First-principles data

Sc$_2$BiLaO$_6$ [R3, #146]; r2SCAN meta-GGA; calculated band gap 3.45 eV
Sc$_3$K$_3$Se$_2$STe$_3$ [Cm, #8], +1.6% strain along the [100] axis, no transverse cell relaxation; HSE06 hybrid DFT; calculated band gap 1.69 eV
RhAgSrH$_6$ [F-43m, #216], with the lattice vectors of CaAgRhH$_6$; sX-LDA; calculated band gap 3.38 eV
Sr$_3$BaO$_4$ [Pm-3m, #221]; DD-PBE0; calculated band gap 4.89 eV
anti-NiAs-type rhodium monoboride; sX-LDA; calculated band gap 0.00 eV
ZnPt$_4$Mg$_3$ [I4/mmm, #139]; DFT (PBEsol); calculated band gap 0.00 eV
In$_2$CdSiO$_6$ [R3, #146]; B3LYP; calculated band gap 3.37 eV
Al$_3$GaBP$_5$ [R3m, #160]; DD-PBE0; calculated band gap 1.61 eV
MgC$_2$ (magnesium dicarbide) [P6/mmm, #191], with the lattice vectors of MgB$_2$; DFT (PBEsol); calculated band gap 0.00 eV
RbYS2 [R-3m], at 2 GPa; GLLB-SC; calculated band gap 4.28 eV; vs observed: RbYS2 (R-3m): band gap 4.04 eV (doped, band edge in photoluminescence excitation)
CaZnIn [C2/m]; r2SCAN+SOC; calculated band gap 0.00 eV
MgOCl [C2/m, #12]; DD-r2SCANH; calculated band gap 7.28 eV
Bi$_3$Ga$_4$As [R3m, #160]; HSEsol+SOC; calculated band gap 0.00 eV
GaIn$_4$AsSb$_4$ [R3m, #160], at 1.5 GPa; HISS (remark: doubtful); calculated band gap 0.30 eV
IF (iodine(I) fluoride) [Cmcm, #63]; RS-DDH+SOC; calculated band gap 3.21 eV
SnAg$_2$Au$_3$ [R32, #155]; HSEsol+SOC; calculated band gap 0.00 eV
Y2LuAlS6 [R3], on the lattice of Y2ScAlS6; DFT (PBEsol); calculated band gap 2.05 eV
PdRb$_2$H$_6$ [Fm-3m, #225], +0.8% [110] uniaxial strain; M05-2X; calculated band gap 6.67 eV
WMoS$_2$Se$_2$ [Cm, #8]; HISS+SOC; calculated band gap 1.47 eV; vs observed: WMoS2Se2 (alloy, P63/mmc): optical gap 1.74 eV (nanostructure, UV-Vis absorbance)
NaBeP [P63/mmc]; r2SCAN meta-GGA; calculated band gap 1.79 eV
Al$_3$BN$_4$ [P-43m, #215]; DD-RSH-CAM; calculated band gap 5.57 eV
SrAg2PbCl6 [R-3], at 1.5 GPa; HSE06 hybrid DFT; calculated band gap 4.48 eV
Pb$_2$Mn [I4/mcm, #140]; rev-vdW-DF2 (remark: not the ground state); calculated band gap 0.00 eV
AgHS [Aem2], +1.5% biaxial strain in the (100) plane; GW (G0W0 from PBEsol); calculated band gap 3.14 eV
YBa$_3$ [Pmm2, #25]; HSE06 hybrid DFT; calculated band gap 0.00 eV
Al$_3$GaInN$_5$ [R3m, #160]; HSE06 hybrid DFT; calculated band gap 2.26 eV
Cd₃HgSSeTe₂ [#8]; HSE06 hybrid DFT; calculated band gap 0.98 eV
SnSb$_2$Te$_4$ [R-3m, #166]; rVV10 (remark: doubtful: the gap is so narrow that the bands may be crossed or inverted); calculated band gap 0.11 eV
Ni$_4$ScMg [F-43m, #216]; LAK; calculated band gap 0.00 eV
orthorhombic BeSiN2 [Pna21]; GLLB-SC; calculated band gap 8.19 eV
In5AlSb5As [P3m1]; rVV10; calculated band gap 0.00 eV
Sc$_3$Te$_2$Se [P-3m1, #164], -4.5% [0001] uniaxial strain; SCAN; calculated band gap 0.00 eV